Calculated properties

SiC4 (space group No. 224)
functional: HSE06 hybrid DFT
theoretical smallest direct gap: 4.96 eV

ErCuO2 (space group No. 194)
functional: HSE06 hybrid DFT
remark: 4f levels left out
theoretical smallest direct gap: 4.09 eV

YScTe2S2 (space group No. 1)
functional: HSE06 hybrid DFT
theoretical smallest direct gap: 0.44 eV

K2NiTe2 (space group No. 71)
functional: HSE06 hybrid DFT
theoretical smallest direct gap: 2.24 eV
theoretical energy gap including spin-orbit interaction: 1.16 eV

K4ZnSeS2 (space group P-1)
functional: HSE06 hybrid DFT
theoretical smallest direct gap: 3.02 eV
mass density: 2.59 g/cc
energy above the convex hull of competing phases: 54 meV atom⁻¹

Li3PoF (space group Pm-3m)
functional: HSE06 hybrid DFT
theoretical smallest direct gap: 3.15 eV
mass density: 5.27 g/cc
energy above the convex hull of competing phases: 79 meV atom⁻¹

CsZnScS3 (space group R3m)
functional: HSE06 hybrid DFT
theoretical smallest direct gap: 3.40 eV

Bi4ZnSi3O13 (space group No. 173)
functional: HSE06 hybrid DFT
theoretical smallest direct gap: 4.90 eV

Lu4Zr3O12 (space group P-1)
functional: HSE06 hybrid DFT
theoretical smallest direct gap: 5.97 eV

LaAlS3 (space group No. 62)
functional: HSE06 hybrid DFT
theoretical smallest direct gap: 1.46 eV

Cs2CdGeSe4 (space group C2/c)
functional: HSE06 hybrid DFT
theoretical smallest direct gap: 2.05 eV

YAg2Zn2GaTe2O12 (space group No. 142)
functional: HSE06 hybrid DFT
theoretical smallest direct gap: 2.23 eV

K4Ga4Ge12Si7 (space group No. 218)
functional: HSE06 hybrid DFT
theoretical smallest direct gap: 1.35 eV

Mg2Si5O12 (space group C222)
functional: HSE06 hybrid DFT
theoretical smallest direct gap: 6.58 eV

B9C2N9 (space group No. 160)
functional: HSE06 hybrid DFT
theoretical smallest direct gap: 7.05 eV

BaPdF4 (space group I4/mcm)
functional: HSE06 hybrid DFT
theoretical smallest direct gap: 3.76 eV
theoretical energy gap including spin-orbit interaction: 3.71 eV

CsGa3S5 (space group No. 14)
functional: HSE06 hybrid DFT
theoretical smallest direct gap: 4.01 eV

CsCuTe2S2 (space group No. 19)
functional: HSE06 hybrid DFT
theoretical smallest direct gap: 1.71 eV
theoretical energy gap including spin-orbit interaction: 1.67 eV

Ni6SiO8 (space group No. 225)
functional: r2SCAN meta-GGA
theoretical smallest direct gap: 2.68 eV

LuBiCl6 (space group No. 146)
functional: GGA-PBEsol
theoretical smallest direct gap: 4.24 eV

KCuThS3 (space group No. 63)
functional: HSE06 hybrid DFT
theoretical smallest direct gap: 2.98 eV
measured: optical gap 2.95 eV (at an unstated temperature, by optical spectroscopy)

In4Sn(PF6)4Cl2 (space group No. 5)
functional: HSE06 hybrid DFT
theoretical smallest direct gap: 5.02 eV

Ag3Sn5P6 (space group I-43m)
functional: r2SCAN meta-GGA
theoretical smallest direct gap: 0.81 eV

SmHfZr4GeNbO16 (space group No. 1)
functional: r2SCAN meta-GGA
remark: 4f levels left out
theoretical smallest direct gap: 4.03 eV